First-principles data

Within r2SCAN, MnPd2Pt in P4/mmm is found to have an electronic density of states near the Fermi level (within about 0.2 eV) of 0.799 states/eV per atom, a mean carrier speed at the Fermi energy of 4.199 10⁵ m/s, a near-EF spin polarization of -19.18 % and a highest spin moment of any atom of 4.218 μB.
Within PBEsol, In3GaAs3Sb in Cm is found to have a formation energy from the elements of -0.15 eV per atom.
AlGaV2O8 in C2/m was studied in PBEsol+SOC, where its theoretical minimum direct band gap equals 3.176 eV.
YScInN3 in P3m1 (under biaxial strain of -3% in the (0001) plane) was studied in LDA, where its elastic strain energy equals 31.80 meV/atom and its average in-plane normal stress (+ tensile, − compressive) equals -14.39 GPa.
Within AM05, Ga2Al5As7 in R3m (remark: doubtful: it includes the strain energy of another functional's geometry) is found to have a formation energy from the elements of -0.40 eV per atom.
Hf2TiSb in P4/mmm was studied in r2SCAN, where its Drude plasma energy ħω_p along the c axis equals 4.362 eV, its ⟨ρλ⟩ (orientational average) equals 16.49 10⁻¹⁶ Ω m², its ρ0λ within the basal plane equals 19.89 10⁻¹⁶ Ω m² and its ρ × λ parallel to the c axis equals 12.29 10⁻¹⁶ Ω m².
Ga3Al5N8 in P3m1 was studied in PET-MAD-S 1.6 (machine-learned potential), where its V/N equals 10.8 Å3/atom.
Within MEAM (force field), PdAl in P213 (under biaxial strain of +2% in the (001) plane, other dimensions fixed) (remark: without LO-TO splitting) is found to have a top zone-centre optical mode of 293 cm-1.
Pb5SnTe6 in C2/m was studied in SCAN, where its V/N equals 34.0 Å3/atom.
Ti6O in P-31m was studied in WC, where its theoretical bandgap energy equals 0.00 eV.
TiSeTe in C2/m was studied in N12 (remark: doubtful: it includes the strain energy of another functional's geometry), where its formation energy from the elements equals -0.87 eV per atom.
LiYCu4 in F-43m was studied in PBEsol, where its formation energy from the elements equals -0.19 eV per atom.
Within PBEsol, CrNi2Ag in P4/mmm is found to have a V/N of 12.1 Å3/atom.
Within SevenNet-l3i5 (machine-learned potential), MoAg8 in I4/mmm is found to have a Voigt–Reuss–Hill shear modulus of 27.54 GPa, an isotropic Young's modulus in the Voigt–Reuss–Hill (VRH) scheme of 75.33 GPa, a stiffness matrix element C11 of 137.6 GPa, a stiffness matrix element C12 of 67.13 GPa, a stiffness matrix element C13 of 83.68 GPa and a stiffness matrix element C33 of 111.3 GPa.
Within PBEsol, CaZrIr2 in P4/mmm is found to have a lowest optical-branch frequency at the BZ center (negative for an imaginary mode) of 88.25 cm-1.
Ba4SrTe5 in R-3m was studied in SevenNet-0 (machine-learned potential), where its incompressibility equals 25 GPa.
MgLaZn in P-62m was studied in HSE06, where its incompressibility equals 43 GPa.
Within PET-MAD-S 1.6 (machine-learned potential), chalcopyrite CuGaS2 in I-42d (-0.75% biaxial strain in the (001) plane) (remark: without LO-TO splitting) is found to have a top zone-centre optical mode of 350 cm-1. When unstrained CuGaS2 (chalcopyrite, I-42d) is measured, the highest zone-centre phonon is 372 cm⁻¹ (Raman spectroscopy).
Within HSE06, La2FeAlO6 in I4/m (remark: not the ground state) is found to have a unit-cell parameter a of 5.430 Å, a lattice parameter c of 7.759 Å, a crystal density of 6.629 g/cc, an average distance from each atom to its closest neighbor of 2.026 Å, a shortest Fe–neighbor distance in the first coordination shell of 1.987 Å and a longest Fe–X distance (X = first-shell neighbor) of 2.004 Å.
orthorhombic copper germanium selenide (under biaxial strain of +1% in the (010) plane) was studied in HSE12s (remark: doubtful), where its theoretical minimum direct band gap equals 0.290 eV. Experiment gives unstrained Cu2GeSe3 (Imm2) a band gap of 0.8 eV (thermal gap).
Zr3TiN4 in Pmm2 was studied in SevenNet-0 (machine-learned potential), where its V/N equals 11.7 Å3/atom.
Within BEEF-vdW, Mo2Ni in I4/mcm is found to have a stiffness matrix element C33 of 354.1 GPa, a stiffness matrix element C44 of 105.2 GPa, a νH of 0.332, a vL (polycrystal) of 6.040 km s⁻¹, a transverse elastic wave velocity in the polycrystal of 3.028 km s⁻¹ and a Debye characteristic temperature from elastic data of 416.7 K.
NaIn3 in I4/mmm was studied in r2SCAN, where its lowest optical-branch frequency at the BZ center (negative for an imaginary mode) equals 69.52 cm-1.
Within HSE06, LiCaN in P42/mmc is found to have a theoretical bandgap energy of 2.05 eV.
Y2MoO2 in I4/mmm was studied in PBEsol (remark: not the ground state; doubtful), where its near-EF spin polarization equals -59.85 %.
Within PBEsol, γ-Ge3N4 in Fd-3m (-2% uniaxial strain along [001]) (remark: without LO-TO splitting) is found to have a top zone-centre optical mode of 836 cm-1. Experiment gives unstrained Ge3N4 (Fd-3m) a highest zone-centre phonon of 856 cm⁻¹ (powder, Raman spectroscopy).
Lu2BiAsO8 in C2 (-1.2% biaxial strain in the (001) plane) was studied in r2SCAN+rVV10, where its elastic strain energy equals 2.836 meV/atom and its average in-plane normal stress (+ tensile, − compressive) equals -3.250 GPa.
TiTaCu2Ge4 in P4mm was studied in optB88-vdW, where its electronic density of states near the Fermi level (within about 0.2 eV) equals 0.206 states/eV per atom.
SrSe3 in P-421m was studied in PBEsol, where its theoretical minimum direct band gap equals 1.105 eV.
scandium oxybromide (ScOBr) in C2/m was studied in LDA (remark: doubtful: it includes the strain energy of another functional's geometry), where its formation energy from the elements equals -3.14 eV per atom.
CaAl2As2 in R-3m was studied in PBEsol, where its formation energy from the elements equals -0.66 eV per atom.
Within LDA, SrLaAu2Sb2 in P-3m1 is found to have a formation energy from the elements of -0.94 eV per atom.